Task: estimate the r2SCAN result for Ti₂SiGe (C2/m) (ε_biax = +2.4% in the (001) plane).
Answer: density of states within about 0.2 eV of the Fermi level 0.518 states/eV per atom and mean in-plane stress, positive in tension 3.776 GPa

Q: What does PBEsol give for Ga₃P₂As (P3̄m1)?
A: The density of states within about 0.2 eV of the Fermi level is 0.439 states/eV per atom.

Task: estimate the PBE result for SnReS₂Se₂ (P6̄m2).
Answer: density of states within about 0.2 eV of the Fermi level 0.565 states/eV per atom

Task: estimate the PBE result for PbTaCSn (Pmm2).
Answer: density of states within about 0.2 eV of the Fermi level 0.343 states/eV per atom and mean Fermi velocity 4.868 10⁵ m/s

Task: estimate the PBEsol result for fcc platinum.
Answer: density of states within about 0.2 eV of the Fermi level 1.713 states/eV per atom and mean Fermi velocity 4.503 10⁵ m/s

Task: estimate the PBE result for CaCuO₂ (P4/mmm).
Answer: density of states within about 0.2 eV of the Fermi level 0.180 states/eV per atom, mean Fermi velocity 6.542 10⁵ m/s, shear modulus (Hill average) 61.80 GPa, Young's modulus (Hill average) 157.8 GPa, elastic constant C11 282.7 GPa and elastic constant C12 146.9 GPa

Q: What does LAK give for MoSn₂S₃Se₃ (P3m1) (remark: doubtful)?
A: The density of states within about 0.2 eV of the Fermi level is 0.168 states/eV per atom.

Task: estimate the PBEsol result for RuNiAl₂ (P4/mmm) (ε_biax = +3% in the (001) plane).
Answer: density of states within about 0.2 eV of the Fermi level 0.343 states/eV per atom, mean Fermi velocity 5.390 10⁵ m/s, energy relative to the unstrained cell 22.90 meV/atom and mean in-plane stress, positive in tension 9.801 GPa

Q: What does rev-vdW-DF2 give for CuGe₂SnO₅ (P3m1)?
A: The density of states within about 0.2 eV of the Fermi level is 0.246 states/eV per atom, the spin polarisation near the Fermi level is -32.21 % and the largest spin moment on one atom is 0.132 μB.

Q: What does r2SCAN give for rock-salt SnSb (Fm-3m) (-1% uniaxial strain along [111]) (remark: doubtful: the k-mesh, or the interpolation on it, may be too coarse)?
A: The density of states within about 0.2 eV of the Fermi level is 0.404 states/eV per atom and the mean Fermi velocity is 14.05 10⁵ m/s.

Task: estimate the WC result for Ni₂Co₃Al₃ (P4mm).
Answer: density of states within about 0.2 eV of the Fermi level 0.961 states/eV per atom, spin polarisation near the Fermi level -51.80 % and largest spin moment on one atom 1.205 μB

Task: estimate the PW91 result for a free-standing 2D crystal of niobium dioxide.
Answer: density of states within about 0.2 eV of the Fermi level 0.755 states/eV per atom

Q: What does PBE give for RhCu (P6̄m2) (remark: doubtful)?
A: The density of states within about 0.2 eV of the Fermi level is 1.276 states/eV per atom, the spin polarisation near the Fermi level is -30.05 % and the largest spin moment on one atom is 0.448 μB.

Task: estimate the PBEsol result for L11 NiCu (R-3m) (-1.5% uniaxial strain along [0001]) (remark: doubtful).
Answer: density of states within about 0.2 eV of the Fermi level 0.846 states/eV per atom

Q: What does WC give for Na₂PdH₂ (I4/mmm)?
A: The density of states within about 0.2 eV of the Fermi level is 0.082 states/eV per atom.

Q: What does PBE+D3(BJ) give for Cu₂PbPAs (P4mm)?
A: The density of states within about 0.2 eV of the Fermi level is 0.342 states/eV per atom.

Task: estimate the r2SCAN result for IrPt2 (Immm).
Answer: density of states within about 0.2 eV of the Fermi level 1.641 states/eV per atom and mean Fermi velocity 3.695 10⁵ m/s

Q: What does r2SCAN give for Hf₂NbMoN₄ (P3m1) (ε_biax = +1.6% in the (0001) plane)?
A: The density of states within about 0.2 eV of the Fermi level is 0.533 states/eV per atom.

Q: What does PBE give for Ti₂InC MAX phase?
A: The density of states within about 0.2 eV of the Fermi level is 0.308 states/eV per atom.

Task: estimate the vdW-DF-cx result for Pd₂GeSi (Pmn2₁) (ε_biax = +1% in the (100) plane).
Answer: density of states within about 0.2 eV of the Fermi level 0.255 states/eV per atom

Task: estimate the PBE result for iron monoaluminide (Pm3̄m) (ε_biax = +1.2% in the (001) plane).
Answer: density of states within about 0.2 eV of the Fermi level 1.134 states/eV per atom, mean Fermi velocity 2.992 10⁵ m/s, spin polarisation near the Fermi level -75.87 %, largest spin moment on one atom 0.755 μB, energy relative to the unstrained cell 2.682 meV/atom and mean in-plane stress, positive in tension 2.866 GPa
When unstrained FeAl (Pm-3m) is measured, the ordered moment is 0 μB (for Fe).

Q: What does rev-vdW-DF2 give for Tc₂N₃F₃ (C2) (remark: doubtful)?
A: The density of states within about 0.2 eV of the Fermi level is 0.140 states/eV per atom.

Task: estimate the LDA result for GePb₃ (P4̄m2).
Answer: density of states within about 0.2 eV of the Fermi level 0.325 states/eV per atom

Task: estimate the rev-vdW-DF2 result for AgCuIn₂ (P4mm).
Answer: density of states within about 0.2 eV of the Fermi level 0.368 states/eV per atom